DFT results

[PBEsol] niobium vanadium carbide (NbVC) (P3m1), +4.5% (11-20) biaxial strain: atomic volume = 13.1 Å^3/atom
[PBEsol] intermetallic Ru2NiAl (Fm-3m), pressurized to 2 GPa: atomic volume = 12.5 Å^3/atom
[PBEsol] anti-CdCl2-type cesium oxide (R-3m), pressurized to 6 GPa: atomic volume = 25.5 Å^3/atom; vs measured: Cs2O (R-3m) at ambient pressure: volume 33.10 Å³/atom (diffraction)
[PBE+D3(BJ)] SbAlSe2Te (R3m): atomic volume = 25.3 Å^3/atom
[MEAM (force field)] intermetallic Mn2Fe3 (Fmmm), -3.6% (001) biaxial strain: atomic volume = 11.4 Å^3/atom
[PET-OMAD-S (machine-learned potential)] Sn2SSe (P4/mmm): atomic volume = 25.0 Å^3/atom
[PBEsol] intermetallic FePdNi6 (P4/mmm), +4.5% (001) biaxial strain: atomic volume = 11.4 Å^3/atom
[PBEsol] tantalum vanadium carbide (TaVC2) (P-6m2): atomic volume = 11.8 Å^3/atom
[SevenNet-0 (machine-learned potential)] PbSnO2Se (I4mm): atomic volume = 18.0 Å^3/atom
[PBE] Sn5Ge3Si2 (Cm), +0.5% biaxial strain in the (001) plane: atomic volume = 29.3 Å^3/atom
[r²SCAN] β-tridymite SiO2 (P63/mmc), -2.4% uniaxial strain along [11-20]: atomic volume = 16.8 Å^3/atom; vs measured: unstrained SiO2 (P63/mmc): volume 15.23 Å³/atom (diffraction)
[r²SCAN] strontium tungsten molybdenum oxide (Sr2WMoO6) (Fm-3m): atomic volume = 12.8 Å^3/atom